DFT results

Compound & Space group & System & expt. & Functional & Result \\
\hline
LuAsO3 & Pnma & - & - & r2SCAN+rVV10 & V/N 13 Å3/atom \\
Cs2KCrF6 & Fm-3m & - & - & r2SCAN+U & crystal density 4.30 g/cm³; energy above the lowest-energy combination of other phases -46 meV/atom \\
AgZnF$_{5}$ & C2/c & - & - & r2SCAN meta-GGA & calculated band gap 0.8 eV \\
MnCoBe$_{4}$ & F-43m & - & - & r2SCAN meta-GGA & bulk modulus 150 GPa \\
NaBeAs & P6$_{3}$/mmc & - & - & diffusion Monte Carlo on cohesion (with LDA's fixed nodes, against r2SCAN+rVV10) & cohesive energy correction ΔE$_{coh}$ from diffusion quantum Monte Carlo -0.27 eV/atom \\
Ca2RuO3Cl & Pmc21 & double counting: following, kelvin: 600 & - & PBEsol+DMFT at 600 K, paramagnetic & PM-phase electronic gap within DMFT 0.3 eV; largest long-lived local moment of the paramagnet along a single axis from dynamical mean-field theory 0.9 Bohr magnetons; maximum instantaneous local moment along a single axis (DMFT) 1.40 Bohr magnetons \\
Ca$_{6}$Cu$_{2}$Sn$_{2}$Se$_{9}$ & R-3m & - & - & r2SCAN meta-GGA & heat of formation -1.5 eV/atom \\
walstromite (BaCa$_{2}$Si$_{3}$O$_{9}$) & - & - & - & r2SCAN meta-GGA & total magnetic moment per atom 0.0 μB per atom \\
RbBeF$_{3}$ & Pnma & - & - & r2SCAN+rVV10 & crystal density 3.28 g/cm³; energy above the lowest-energy combination of other phases 4 meV/atom; energy of cohesion 4.88 eV/atom \\
Re$_{3}$Se$_{4}$Br & P-1 & - & - & r2SCAN+rVV10 & heat of formation -0.5 eV/atom \\
barium hexafluoroiridate(IV) & R-3m & - & - & DFT (PBE) & site magnetic moment (max.) 0.49 Bohr magnetons; magnetisation μ$_{0M}$ 0.09 T; Fermi-level spin polarization magnitude 100 %; energy of the lowest non-ferromagnetic order relative to the ferromagnetic state 1 meV per magnetic atom \\
HfNi$_{2}$Be$_{2}$ & I4/mmm & - & - & r2SCAN meta-GGA & heat of formation -0.4 eV/atom \\
Ba4InNbO8 & Cmmm & - & - & HSE06 hybrid DFT & calculated band gap 4.6 eV \\
K$_{4}$NaAl$_{5}$Te$_{10}$ & I-4 & pair: K Na & - & a learned potential & lowest two-atom swap energy from a machine-learned potential (MLIP-relaxed cells, no DFT relaxation) 0.01 eV; energy above the parent crystal of the most favorable other chemical ordering, from a machine-learning interatomic potential in cells optimized by it and not by DFT (smallest cells, or any if clearly below the parent) 3 meV/atom \\
CaSn(BO3)2 & P63/m & - & CaSn(BO3)2 (nordenskioldine, dolomite type, R-3): density 4.2 g/cm³ (measured specific gravity) & r2SCAN meta-GGA & crystal density 4.12 g/cm³; energy of cohesion 6.09 eV/atom \\
PdHg & P2$_{1}$3 & - & PdHg (P4/mmm): volume 16.91 Å³/atom (diffraction) & r2SCAN meta-GGA & V/N 18 Å3/atom \\
VO2(B) & C2/m & - & band gap 0.6 eV (give or take 0.1, in a phase that strain holds, at an unstated temperature, by infrared spectroscopy and ellipsometry, on a twinned crystal) & r2SCAN meta-GGA & calculated band gap 0.0 eV \\
CsHgF & P4/nmm & - & - & r2SCAN+rVV10 & calculated band gap 0.8 eV \\
AgCu$_{3}$Co$_{4}$O$_{12}$ & Im-3 & - & - & r2SCAN meta-GGA & V/N 9 Å3/atom \\
NaLi$_{4}$F$_{5}$ & I4/mmm & - & - & r2SCAN meta-GGA & heat of formation -3.1 eV/atom \\
CsNi$_{3}$O$_{6}$ & R-3 & - & - & r2SCAN meta-GGA & V/N 15 Å3/atom \\
SrSbI & P4/nmm & - & - & r2SCAN meta-GGA & crystal density 5.39 g/cm³; energy of cohesion 3.27 eV/atom; DOS(E$_{F}$) 0.19 per eV per atom \\
Bi$_{2}$OS$_{2}$ & P4/nmm & - & - & r2SCAN+rVV10 & V/N 22 Å3/atom \\
VP$_{2}$O$_{7}$ & Fdd2 & - & VP2O7 (P21): volume 12.38 Å³/atom (diffraction) & DFT (PBE) & V/N 14 Å3/atom \\